Computed values

Task: estimate the LDA result for B2AsP [P-4m2] (remark: doubtful: it includes the strain energy of another functional's geometry).
Answer: mixing enthalpy with respect to F-43m BP and F-43m BAs 15.13 meV atom⁻¹

Q: What does PBEsol give for Pd3Si [C2/m]?
A: The aggregate shear-wave velocity V<sub>S</sub> is 2.391 km/s and the elastic Debye temperature θ<sub>D</sub> is 331.9 K.

Q: What does HSE06 give for Zn3CdSn8 [Pm-3m]?
A: The enthalpy of formation is 0.14 eV per atom.

Q: What does PBEsol give for TaPdCu [P-6m2] (on the lattice of TaNiCu)?
A: The computed E<sub>g</sub> is 0.00 eV.

Task: estimate the r²SCAN result for YBiV<sub>2</sub>O<sub>8</sub> [I-4m2, tetragonal].
Answer: ρ 5.271 g cm⁻³, mean nearest-neighbour (NN) spacing 1.821 Å, lattice parameter a 7.223 Å, unit-cell parameter c 6.374 Å, mean separation ⟨d⟩ between yttrium and its 8 closest neighbors 2.386 Å and mean separation ⟨d⟩ between bismuth and its 8 closest neighbors 2.432 Å

Task: estimate the PBEsol result for Rb<sub>2</sub>PbSe<sub>2</sub>O<sub>8</sub> [R-3m, rhombohedral].
Answer: directional harmonic mean hole mass ⟨1/m<sub>h</sub>*⟩⁻¹ 2.773 m_0, Hill-averaged shear modulus G<sub>H</sub> 17.29 GPa, E<sub>VRH</sub> 45.13 GPa, C11 62.16 GPa and C12 32.42 GPa

Task: estimate the r²SCAN result for MgCuAgSiSe<sub>4</sub> [I-4, tetragonal].
Answer: cell volume per atom 23.5 Å^3/atom

Task: estimate the PBEsol result for MgBeZn2Te4 [R3m] (-0.8% biaxial strain in the (10-10) plane).
Answer: computed E<sub>g</sub> 1.64 eV

Q: What does HSE06 give for Sc6Co4NiPd [I4/mmm]?
A: The cell volume per atom is 16.6 Å^3/atom.

Q: What does r²SCAN give for Ca<sub>2</sub>ZrTiO<sub>6</sub> [C2/m, monoclinic]?
A: The average distance from the Ca site to its 5 nearest neighbors is 2.407 Å.

Q: What does SCAN give for half-Heusler LaPtBi?
A: The enthalpy of formation is -1.25 eV per atom.

Task: estimate the r²SCAN result for CaLaYZn [I4/mmm].
Answer: lowest ω<sub>opt</sub>(Γ) (< 0 if imaginary) 58.61 cm⁻¹

Task: estimate the HSE06 result for TaZrC [P3m1] (on the lattice of HfZrC).
Answer: D(E) averaged from about 0.2 eV below to about 0.2 eV above E<sub>F</sub> 0.868 states/eV per atom and Fermi velocity averaged over the Fermi surface 2.842 10⁵ m/s

Q: What does r²SCAN give for Cd<sub>2</sub>SSe [R3m, rhombohedral] (biaxial ε<sub>∥</sub> = -3%, (0001) plane)?
A: The computed E<sub>g</sub> is 1.04 eV.

Q: What does MACE-MPA-0 (machine-learned potential) give for W [P6/mmm, hexagonal]?
A: The cell volume per atom is 16.7 Å^3/atom.
Experimentally, W (Im-3m) has a volume of 15.85 Å³/atom (diffraction).

Task: estimate the PBEsol result for TiNbGeC [P-3m1] (remark: without LO-TO splitting).
Answer: highest-frequency Γ mode without LO–TO splitting 665 cm⁻¹